We ran DFT (PBEsol) on orthorhombic Sc₂O₃ in Pbcn and found that its cell volume per atom is 11 Å3/atom. Experiment gives Sc2O3 (Ia-3) a volume of 11.89 Å³/atom (296 K, diffraction).

When rhombohedral Al₂TeS in R3m is calculated with DFT-LDA, the cell volume per atom is 21 Å3/atom.

We ran r²SCAN+rVV10 on ZnYPd2 in P4/mmm and found that its cell volume per atom is 17 Å3/atom.

When orthorhombic TaAlRu₃ in Cmcm is calculated with DFT (PBEsol), the cell volume per atom is 14 Å3/atom.

When hexagonal Ti₂Se in P6₃/mmc is calculated with r2SCAN meta-GGA, the cell volume per atom is 18 Å3/atom. In experiments on Ti2Se (Pnnm), the volume is 16.46 Å³/atom (diffraction).

We ran DFT (PBEsol) on orthorhombic CuGaSn in Fmmm and found that its cell volume per atom is 18 Å3/atom.

When Mo3WO12 in Pm is calculated with PET-OMAD-S (machine-learned potential), the cell volume per atom is 14 Å3/atom.

We ran DFT (PBEsol) on trigonal In₂GaAs₂Sb in P3m1 and found that its cell volume per atom is 28 Å3/atom.

When NbRh2Cu in Fm-3m is calculated with r²SCAN-L, the cell volume per atom is 14 Å3/atom.

When tetragonal Sc₂SiO₂ in I4/mmm is calculated with DFT (PBEsol), the cell volume per atom is 15 Å3/atom.

When cubic TiRhCuSn in F-43m is calculated with optB88-vdW, the cell volume per atom is 16 Å3/atom.

When triclinic LiAgCdSiSe₃Te in P1 is calculated with HISS+SOC, the cell volume per atom is 26 Å3/atom.

We ran DFT (PBEsol) on monoclinic In₂SnGeBi₂ in Pm and found that its cell volume per atom is 26 Å3/atom.

When tetragonal AgCo₂Al₃ in P4/mmm is calculated with DFT (PBEsol), the cell volume per atom is 13 Å3/atom.

When CaZnAgGa in F-43m is calculated with PET-OMAD-S (machine-learned potential), the cell volume per atom is 19 Å3/atom.

When monoclinic Rb₂SnMg₂Te₄ in C2/m is calculated with MS0, the cell volume per atom is 37 Å3/atom.

We ran PET-OMAD-S+D3(BJ) (machine-learned potential) on monoclinic BeZnCd₄S₆ in Cm and found that its cell volume per atom is 21 Å3/atom.

When cubic Cs₂PtCl₆ in Fm-3m is calculated with DFT-LDA, the cell volume per atom is 27 Å3/atom. Experimentally, it has a volume of 29.35 Å³/atom (diffraction).

When Ge3SnO8 in Pmmm is calculated with WC, the cell volume per atom is 10 Å3/atom.

When WAs2 in C2/m (-1% biaxial strain in the (001) plane) is calculated with CHGNet 0.3.0 (machine-learned potential), the cell volume per atom is 17 Å3/atom.

We ran GFN1-xTB (tight binding) on orthorhombic AlB₄N₅ in Imm2 ((001) plane strained biaxially by -1%) and found that its cell volume per atom is 7 Å3/atom.

When hexagonal Cr₂GaB in P6₃/mmc is calculated with PET-OMat-S (machine-learned potential), the cell volume per atom is 12 Å3/atom.

When tetragonal ScAgF₄ in P4/mmm is calculated with SevenNet-0 (machine-learned potential), the cell volume per atom is 13 Å3/atom.

When tetragonal PbTe₃ in P4/mmm is calculated with DFT (PBEsol), the cell volume per atom is 32 Å3/atom.

When tetragonal AgIr₂CuAl₄ in P4mm is calculated with r2SCAN meta-GGA, the cell volume per atom is 14 Å3/atom.

We ran DFT (PBEsol) on Mg4IrAgSn2 in P-6m2 and found that its cell volume per atom is 20 Å3/atom.

We ran AM05 on Cu3N in Pm-3m and found that its cell volume per atom is 13 Å3/atom. As measured, it has a volume of 13.87 Å³/atom (diffraction).

When tetragonal YAgCuSi₂ in I-4m2 is calculated with r²SCAN-L, the cell volume per atom is 17 Å3/atom.

When BaIn2S2Se2 in Cccm is calculated with DFT (PBEsol), the cell volume per atom is 29 Å3/atom.

When anti-B-sesquioxide-type Mg₃N₂ in C2/m is calculated with r2SCAN meta-GGA, the cell volume per atom is 12 Å3/atom.

When CuGaSe2 in P3m1 is calculated with rev-vdW-DF2, the cell volume per atom is 23 Å3/atom. Measurements on CuGaSe2 (I-42d) find a volume of 21.76 Å³/atom (293 K, diffraction).

When orthorhombic Ru₃NiAl₄ in Pmmm is calculated with OFR2, the cell volume per atom is 13 Å3/atom.